## AgH<sub>2</sub>As<sub>3</sub>O<sub>9</sub> [P-1, No. 2]
r2SCAN+rVV10 results
mean atomic volume: 11.5 Å³ per atom
expt.: volume = 11.83 Å³/atom (293 K, diffraction)

## HfNF [P21/c]
r2SCAN results
mean atomic volume: 12.3 Å³ per atom

## Rb16Li8TlAl7H48 [C2/m]
r2SCANh results
mean atomic volume: 14.8 Å³ per atom

## BaAg<sub>2</sub>O<sub>2</sub> [I4<sub>1</sub>/amd, No. 141]
r2SCAN results
mean atomic volume: 18.5 Å³ per atom

## HgZn2Se2S [Cmc21]
r2SCAN+rVV10 results
mean atomic volume: 23.3 Å³ per atom

## LiZn<sub>2</sub>AlSe<sub>4</sub> [I-42m, No. 121]
HSE06 results
mean atomic volume: 23.0 Å³ per atom

## Ta<sub>2</sub>Nb<sub>5</sub>W<sub>5</sub> [C2/m, No. 12]
r2SCAN results
mean atomic volume: 17.0 Å³ per atom

## ordered HoGe0.25Si0.75 [Pmm2]
r2SCAN results
mean atomic volume: 21.4 Å³ per atom

## trihafnium tetranitride [I4/mmm, No. 139]
r2SCAN results
mean atomic volume: 12.6 Å³ per atom
expt.: Hf3N4 (I-43d): volume = 10.75 Å³/atom (diffraction)

## Ti<sub>5</sub>SiSb<sub>2</sub> [I4/mcm, No. 140]
r2SCAN results
mean atomic volume: 17.3 Å³ per atom

## Zr<sub>3</sub>Nb<sub>6</sub>C<sub>8</sub> [P-31m, No. 162]
r2SCAN results
mean atomic volume: 12.5 Å³ per atom

## Ti<sub>64</sub>Ni [P-6m2, No. 187], spin polarization neglected
r2SCAN results
mean atomic volume: 17.3 Å³ per atom

## VSn<sub>2</sub> [Fddd, No. 70], spin polarization neglected
r2SCAN+rVV10 results
mean atomic volume: 19.9 Å³ per atom
expt.: VSn2 (Fddd): volume = 20.24 Å³/atom (diffraction)

## Cu<sub>15</sub>Mg<sub>8</sub>MnO<sub>32</sub> [C2/m, No. 12]
r2SCAN+U results
mean atomic volume: 11.1 Å³ per atom

## AgCuCdSnSe<sub>4</sub> [I-4, No. 82]
r2SCAN+rVV10 results
mean atomic volume: 25.8 Å³ per atom

## Ra<sub>3</sub>SrTi<sub>4</sub>O<sub>12</sub> [I4mm, No. 107]
r2SCAN+rVV10 results
mean atomic volume: 13.2 Å³ per atom